Computed values

Mo2SSe2Te (space group P3m1) (+1% biaxial strain in the (0001) plane) was studied in LDA (remark: without LO-TO splitting), where its ω_max(Γ) equals 420 cm-1. hexagonal Cd₄Sb₂Se (space group P-6m2) was studied in PET-OMAD-S (machine-learned potential) (remark: without LO-TO splitting), where its ω_max(Γ) equals 213 cm-1. hexagonal Ti₁₂Cd₂TlSn (space group P-6m2) was studied in PBEsol (remark: without LO-TO splitting), where its ω_max(Γ) equals 259 cm-1. Experimentally, WSSe (Janus 2H-type monolayer, P3m1) has a highest zone-centre phonon of 423 cm⁻¹ (monolayer, 10 K, Raman). Within GFN1-xTB (tight binding), WSSe (space group P-6m2) (remark: without LO-TO splitting) is found to have an ω_max(Γ) of 439 cm-1. Heusler LaCu₂In (-4.5% uniaxial strain parallel to [111]) was studied in PET-OMat-S (machine-learned potential) (remark: without LO-TO splitting), where its ω_max(Γ) equals 156 cm-1. A 2D form of HfSnTe₄ was studied in PET-MAD-S 1.6 (machine-learned potential) (remark: without LO-TO splitting), where its ω_max(Γ) equals 176 cm-1. Within PET-OMAD-S (machine-learned potential), rhombohedral PbCdTe₂ (space group R-3m) (remark: without LO-TO splitting) is found to have an ω_max(Γ) of 122 cm-1. hexagonal MnFe₂Pd (space group P-6m2) was studied in MACE-MPA-0 (machine-learned potential) (remark: without LO-TO splitting), where its ω_max(Γ) equals 216 cm-1. Within PET-OMat-S (machine-learned potential), cubic tungsten trioxide (space group Pm-3m) (+1% (001) biaxial strain, out-of-plane dimension fixed) (remark: without LO-TO splitting) is found to have an ω_max(Γ) of 610 cm-1. Within MACE-MPA-0 (machine-learned potential), tetragonal LiAg₂Al (space group P4/mmm) (+1.5% (001) biaxial strain, out-of-plane dimension fixed) (remark: without LO-TO splitting) is found to have an ω_max(Γ) of 314 cm-1. rhombohedral Pb₄S₃Se (space group R-3m) (uniaxial strain ∥ [0001]: -2.4%, transverse dimensions constant) was studied in PET-MAD-S 1.6 (machine-learned potential) (remark: without LO-TO splitting), where its ω_max(Γ) equals 242 cm-1. cubic AlIn₃P₄ (space group P-43m) was studied in PBE (remark: without LO-TO splitting), where its ω_max(Γ) equals 379 cm-1. Within PBEsol, cubic lanthanum aluminate (biaxially strained by +1% in the (111) plane) (remark: without LO-TO splitting) is found to have an ω_max(Γ) of 656 cm-1. orthorhombic Al₂AsNO₈ (space group P222) was studied in SevenNet-0+D3(BJ) (machine-learned potential) (remark: without LO-TO splitting), where its ω_max(Γ) equals 969 cm-1. Within PBE, InGaSc2N4 (space group P3m1) (remark: without LO-TO splitting) is found to have an ω_max(Γ) of 638 cm-1. Within EAM (force field), monoclinic FePtNi₂ (space group P2/m) (remark: without LO-TO splitting) is found to have an ω_max(Γ) of 287 cm-1. rhombohedral Li₂TaAsO₆ (space group R3) was studied in MACE-MPA-0 (machine-learned potential) (remark: without LO-TO splitting), where its ω_max(Γ) equals 825 cm-1. orthorhombic Hf₃Zr (space group Pmm2) (biaxially strained by +1.2% in the (010) plane) was studied in PET-OMat-S (machine-learned potential) (remark: without LO-TO splitting), where its ω_max(Γ) equals 136 cm-1. Within Stillinger-Weber (force field), trigonal HgZnSeTe (space group P3m1) (biaxially strained by +3% in the (11-20) plane) (remark: without LO-TO splitting) is found to have an ω_max(Γ) of 283 cm-1. Within PET-MAD-S 1.6 (machine-learned potential), monoclinic Ba₂PbGeF₁₂ (space group C2/m) (remark: without LO-TO splitting) is found to have an ω_max(Γ) of 628 cm-1. Within PET-OMat-S+D3(BJ) (machine-learned potential), In3P2As (space group P3m1) (-1.5% biaxial strain in the (0001) plane) (remark: without LO-TO splitting) is found to have an ω_max(Γ) of 328 cm-1. Within SevenNet-0 (machine-learned potential), rhombohedral Mn₂PCl (space group R-3m) (remark: not the ground state; without LO-TO splitting) is found to have an ω_max(Γ) of 312 cm-1. Within PBE, trigonal Ag₂GaAlO₄ (space group P-3m1) (remark: without LO-TO splitting) is found to have an ω_max(Γ) of 696 cm-1. Within MACE-MPA-0 (machine-learned potential), hexagonal Eu₂AgCuAs₂ (space group P-6m2) (remark: without LO-TO splitting) is found to have an ω_max(Γ) of 211 cm-1. In the lab, HgTe (zinc blende, F-43m) shows a highest zone-centre phonon of 116 cm⁻¹ (film, 1.5 K, resonant Raman scattering). Within PET-MAD-S 1.6 (machine-learned potential), HgTe (space group P63mc) (remark: without LO-TO splitting) is found to have an ω_max(Γ) of 138 cm-1. CuAu-I GaAlAs₂ (biaxially strained by -1% in the (001) plane) was studied in PET-OMat-S (machine-learned potential) (remark: without LO-TO splitting), where its ω_max(Γ) equals 363 cm-1. Within PET-MAD-S 1.6 (machine-learned potential), tetragonal Cs₂AgAsCl₆ (space group P4/mmm) (remark: without LO-TO splitting) is found to have an ω_max(Γ) of 246 cm-1. Within PET-OMat-S (machine-learned potential), trigonal NbW₂C₂N (space group P3m1) (remark: without LO-TO splitting) is found to have an ω_max(Γ) of 720 cm-1. monoclinic TaNbCN (space group Cm) was studied in PET-OMAD-S (machine-learned potential) (remark: without LO-TO splitting), where its ω_max(Γ) equals 597 cm-1. trigonal CaCd₂P₂ (space group P-3m1) (-0.8% uniaxial strain parallel to [11-20]) was studied in PBEsol (remark: without LO-TO splitting), where its ω_max(Γ) equals 256 cm-1. Within PET-OMAD-S+D3(BJ) (machine-learned potential), monoclinic Cd₃SSeTe (space group Cm) (remark: without LO-TO splitting) is found to have an ω_max(Γ) of 289 cm-1. Experimentally, unstrained CuO (monoclinic tenorite, C2/c) has a highest zone-centre phonon of 633.5 cm⁻¹ (powder, in situ Raman). CuO (space group P42/mmc) (+1% uniaxial strain along [110]) was studied in PBE (remark: without LO-TO splitting), where its ω_max(Γ) equals 517 cm-1.